Simulation summary

compound & space group & functional & remark & computed energy band gap [eV] & expt. \\
\hline
Zn2PBr & I-42d & HSE06 hybrid DFT & - & 2.84 & - \\
Ag2CdSiTe4 & I-42m & r2SCAN meta-GGA & - & 0.64 & - \\
BeIn2Te4 & I-4 & r²SCAN+rVV10 & - & 1.33 & - \\
SmEuIr4 & F-43m & r2SCAN meta-GGA & 4f levels left out & 0.00 & - \\
ordered Sr0.5Ca0.5P & P-62m & r2SCAN meta-GGA & - & 0.75 & - \\
AgMg2InTe4 & I-42m & HSE06 hybrid DFT & - & 2.01 & - \\
VTc2Ge & Fm-3m & r2SCAN meta-GGA & - & 0.00 & - \\
Na2Mg(SO4)2 & P-3 & HSE06 hybrid DFT & - & 7.19 & - \\
BaSi(PO4)2 & C2/m & HSE06 hybrid DFT & - & 7.40 & - \\
Mg2RuO4 & P4122 & HSE06 hybrid DFT & - & 2.21 & - \\
YB2C2 & P4/mbm & r2SCAN meta-GGA & - & 0.00 & band gap = 0 eV (a metal, no gap) \\
NaLiZnTe2 & I-4m2 & r²SCAN+rVV10 & - & 1.73 & - \\